Q: What does r2SCAN+rVV10 give for K2PtAs2 (Cmcm)?
A: The mean atomic volume is 27.3 Å³ per atom.

Task: estimate the r²SCAN result for Ti4NbOs2Cu (P4/mmm, #123).
Answer: mean atomic volume 15.1 Å³ per atom

Q: What does r2SCAN+rVV10 give for Th2SnSe5 (Amm2)?
A: The mean atomic volume is 26.6 Å³ per atom.

Q: What does r²SCAN give for CrNpS3 (Pnma, #62)?
A: The mean atomic volume is 18.9 Å³ per atom.

Task: estimate the r²SCAN result for GdReO4Cl2 (C2/m).
Answer: mean atomic volume 23.6 Å³ per atom

Task: estimate the r²SCAN result for Sr2MnPtO6 (Fm-3m).
Answer: mean atomic volume 11.8 Å³ per atom

Task: estimate the GGA-PBE result for zircon-type ScVO4.
Answer: mean atomic volume 12.0 Å³ per atom
Experiment gives it a volume of 11.72 Å³/atom (diffraction).

Q: What does r2SCAN+rVV10 give for MgI2 (I-42d)?
A: The mean atomic volume is 40.1 Å³ per atom.
As measured, MgI2 (P-3m1) has a volume of 34.18 Å³/atom (150 K, diffraction).

Task: estimate the r²SCAN result for Li2OsIr3 (P63/mmc, #194).
Answer: mean atomic volume 13.8 Å³ per atom

Task: estimate the r2SCAN+rVV10 result for DyCrB4 (Pbam, #55).
Answer: mean atomic volume 9.7 Å³ per atom

Q: What does GGA-PBE give for CaHfTa2N5 (Cmcm, #63) (without spin polarization)?
A: The mean atomic volume is 12.1 Å³ per atom.

Task: estimate the GGA-PBE result for KNaSiF6 (P42/mmc, #131).
Answer: mean atomic volume 14.8 Å³ per atom
In experiments on KNaSiF6 (Pnma), the volume is 13.94 Å³/atom (diffraction).

Task: estimate the r²SCAN result for Sr3SiH2 (Pnma).
Answer: mean atomic volume 25.0 Å³ per atom

Q: What does HSEsol give for CdGa2Te4 (I-42m, #121)?
A: The mean atomic volume is 31.2 Å³ per atom.
In the lab, CdGa2Te4 (I-4) shows a volume of 31.32 Å³/atom (diffraction).

Task: estimate the HSE result for Rb8Mn4F19 (Pm-3m, #221).
Answer: mean atomic volume 19.2 Å³ per atom

Task: estimate the r2SCAN+rVV10 result for Ge9As2Te9 (R3m, #160).
Answer: mean atomic volume 27.5 Å³ per atom

Q: What does HSE give for ordered Sr0.5Ca0.5BrF (Pmma, #51)?
A: The mean atomic volume is 22.6 Å³ per atom.

Q: What does GGA-PBE give for La4Al3O10 (I4/mmm, #139)?
A: The mean atomic volume is 11.9 Å³ per atom.

Q: What does LAK give for LiSrP (P63/mmc, #194)?
A: The mean atomic volume is 22.4 Å³ per atom.

Q: What does r²SCAN give for Zr3Cu4Si6 (I4/mmm, #139)?
A: The mean atomic volume is 14.9 Å³ per atom.
As measured, Zr3Cu4Si6 (I4/mmm) has a volume of 15.17 Å³/atom (diffraction).

Task: estimate the r2SCAN+rVV10 result for TlF (Fm-3m).
Answer: mean atomic volume 20.9 Å³ per atom
Measurements on TlF (Pma2) find a volume of 20.52 Å³/atom (diffraction).

Q: What does GGA-PBEsol give for Ti6CuZn2 (I4/mmm, #139)?
A: The mean atomic volume is 15.4 Å³ per atom.

Q: What does r2SCAN+rVV10 give for K2Ni2Br3Cl3 (P63/mmc)?
A: The mean atomic volume is 25.0 Å³ per atom.

Q: What does r²SCAN give for TlNb2CTe2 (P-3m1, #164)?
A: The mean atomic volume is 21.6 Å³ per atom.